{"compound": "chalcopyrite LiInTe2", "method": "r²SCAN, corrected for spin-orbit coupling", "formation energy per atom [eV atom⁻¹]": -0.78}
{"compound": "CsCl-type CsAu", "space_group": "Pm-3m", "method": "B3LYP", "formation energy per atom [eV atom⁻¹]": -0.60}
{"compound": "Tl2S", "space_group": "No. 146", "method": "optB86b-vdW", "formation energy per atom [eV atom⁻¹]": -0.36, "measured": "Tl2S (anti-CdI2 type): formation enthalpy -97 kJ/mol"}
{"compound": "L10 FePt", "space_group": "P4/mmm", "method": "revPBE+D3", "formation energy per atom [eV atom⁻¹]": -0.20, "measured": "formation enthalpy -45.9 kJ/mol (give or take 0.02)"}
{"compound": "perovskite TbMnO3", "method": "HSEsol", "formation energy per atom [eV atom⁻¹]": -2.96}
{"compound": "Ba2YGaTe5", "space_group": "No. 36", "method": "BLYP", "formation energy per atom [eV atom⁻¹]": -1.40}
{"compound": "Ba2ZnV2O8", "space_group": "No. 14", "method": "rev-vdW-DF2", "formation energy per atom [eV atom⁻¹]": -2.76}
{"compound": "Tl3AsS4 fangite", "method": "HSEsol", "formation energy per atom [eV atom⁻¹]": -0.32}
{"compound": "MgCr2O4", "space_group": "No. 63", "method": "DFT-PBE", "formation energy per atom [eV atom⁻¹]": -2.12, "measured": "MgCr2O4 (spinel, Fd-3m): formation enthalpy -1771.1 kJ/mol (298 K)"}
{"compound": "beta-RuP4", "method": "HSE06+D3", "formation energy per atom [eV atom⁻¹]": -0.68}
{"compound": "rock-salt LaSe", "space_group": "Fm-3m", "method": "r²SCAN+rVV10", "formation energy per atom [eV atom⁻¹]": -2.27, "measured": "formation enthalpy -398.5 kJ/mol (298.15 K, derived from measured atomisation enthalpy, Knudsen effusion mass spectrometry)"}
{"compound": "PbBrF", "space_group": "P4/nmm", "method": "PBE0", "formation energy per atom [eV atom⁻¹]": -1.74}
{"compound": "FeSO4", "space_group": "No. 62", "method": "LAK", "formation energy per atom [eV atom⁻¹]": -1.55, "measured": "FeSO4 (phase not stated): formation enthalpy -1.604 eV/atom (298 K)"}
{"compound": "pyrochlore Y2Ti2O7", "space_group": "Fd-3m", "method": "r²SCANh", "formation energy per atom [eV atom⁻¹]": -3.68, "measured": "formation enthalpy -3870 kJ/mol, or -3.65 eV/atom (powder, 298.15 K, oxide melt solution calorimetry)"}
{"compound": "spinel ZnSc2S4", "method": "BLYP", "formation energy per atom [eV atom⁻¹]": -1.69}
{"compound": "Lu5In3", "space_group": "No. 193", "method": "DFT-HSE06", "formation energy per atom [eV atom⁻¹]": -0.44}